Calculated properties

vdW-DF2 run on In1 Lu1 O3 (Pnma, No. 62), (001) facet, 10.8 Å slab finished: computed band-gap energy = 1.6 eV
r2SCAN+D3(BJ)-ATM run on Fr2RbLuF6 (Fm-3m), (110) surface, 10.2 Å film finished: specific surface energy = 0.4 J/m2
r2SCAN meta-GGA run on Au3 Ca2 Sn2 (C2/m, No. 12), neutral Va_Sn center (11-fold site), 42 atoms per supercell finished: mean radial shift ⟨Δr⟩ of the defect's first neighbours (negative if inward) = -0.027 angstrom, largest host-atom relaxation distance = 0.263 angstrom
r2SCAN meta-GGA run on Ga2 Pt1 Zr1 (Pnma, No. 62), (001) facet, 19.7 Å slab finished: specific surface energy = 1.9 J/m2
r2SCAN meta-GGA run on Al2 As1 Ga2 P1 Sb2 (Pmm2, No. 25) finished: D_calc = 4.471 g/cm³, mean nearest-neighbour (NN) spacing = 2.485 angstrom, cell parameter a = 4.146 angstrom, unit cell dimension b = 8.292 angstrom, c lattice constant = 5.864 angstrom, mean bond length at the As site for 4-fold coordination = 2.502 angstrom
optB86b-vdW run on M-type LuTaO4 (C2/c, No. 15), Re_Lu center, 1 of 4 replaced finished: net spin magnetic moment per cell = 2 μB, largest local magnetic moment (spin contribution) = 1.661 μB
DFT-LDA run on Nb5 P8 Ta3 (Amm2, No. 38), Mo_Nb center (site 3 of 4), 1 of 10 replaced (remark: doubtful: it includes the strain energy of another functional's geometry) finished: ΔE_sub = 0.7 eV
r2SCAN meta-GGA run on Ge7 Sn5 (P2, No. 3), neutral Va_Sn center (site 2 of 4), Sn-rich environment, 24 atoms per supercell finished: defect formation energy = 2.6 eV
r2SCAN meta-GGA run on As3 S6 Sc1 (P21/m, No. 11), Sn_As center (site 1 of 3), 1 of 12 replaced (remark: doubtful: it includes the strain energy of another functional's geometry) finished: ΔE_sub = -0.4 eV
DFT-LDA run on Cl1 Li1 O2, S_Cl center in a sheet, 1 of 8 replaced finished: net spin magnetic moment per cell = 1 μB, largest local magnetic moment (spin contribution) = 0.313 μB
r2SCAN+SOC run on Ag1 Mo1 Pt2 (P4/mmm, No. 123) finished: heat of formation = -0.2 eV per atom
r2SCAN meta-GGA run on ScTe (P4/nmm), neutral Te-on-Sc antisite, 32-atom cell finished: density of states within about 0.4 eV of the Fermi energy = 0.629 states/eV per atom
HSE06 hybrid DFT run on Ge1 Ni1 Zr1 (Pnma, No. 62) finished: density of states within about 0.4 eV of the Fermi energy = 0.237 states/eV per atom
rev-vdW-DF2 run on CaPd4P2 (P42/mnm), (001) surface, 5.5 Å film (remark: doubtful: it includes the strain energy of another functional's geometry) finished: specific surface energy = 1.4 J/m2
HSE06 hybrid DFT run on Ge13 Sn3 (Cm, No. 8) finished: computed occupied-unoccupied gap = 0.123 eV
DFT (PBEsol) run on La3 Ni1 Pd2 Sn3 (P-62m, No. 189) finished: bulk modulus B_0 = 92 GPa
r2SCAN meta-GGA run on Al3 Au1 La3 Si2 (P-62m, No. 189), (10-10) facet, 6.2 Å slab finished: mean nearest-neighbour (NN) spacing = 2.801 angstrom, film thickness t from the outermost nuclear positions = 5.313 angstrom, minimum atomic pair distance r_min = 2.603 angstrom
HSE06 hybrid DFT run on Br2 Cl2 Cs2 I2 Ta1 (Fmmm, No. 69) finished: heat of formation = -1.5 eV per atom
r2SCAN meta-GGA run on PtAu5Cu6 (Immm) finished: cell parameter a = 3.984 angstrom, unit cell dimension b = 7.258 angstrom, c lattice constant = 11.88 angstrom
HSE06 hybrid DFT run on Au1 Ca2 Pd3 Si4 (P-4m2, No. 115), neutral Pd_Ca center, 30-site supercell, all Δμ = 0 relative to the elemental phases (remark: doubtful: it includes the strain energy of another functional's geometry) finished: defect formation energy = 2.0 eV
HSE06 hybrid DFT run on Mo (Im-3m), Sr substituting for Mo, 3.12% Sr finished: density of states within about 0.4 eV of the Fermi energy = 0.442 states/eV per atom
vdW-DF-cx run on MgWO4 (C2/c) finished: computed direct gap E_g,dir = 3.934 eV; vs lab value: MgWO4 (P2/c): optical gap = 4.17 eV (at an unstated temperature, by ultraviolet–visible spectroscopy, on a sample made by solid-state reaction)
HISS run on P2 Sb1 Sn4 (R-3m, No. 166) (remark: doubtful) finished: density of states within about 0.2 eV of the Fermi energy = 0.272 states/eV per atom
PET-OMat-S (machine-learned potential) run on CoPtPdCu (P4mm), Li substituting for Cu, 1 in 8 finished: ΔE_sub = -0.7 eV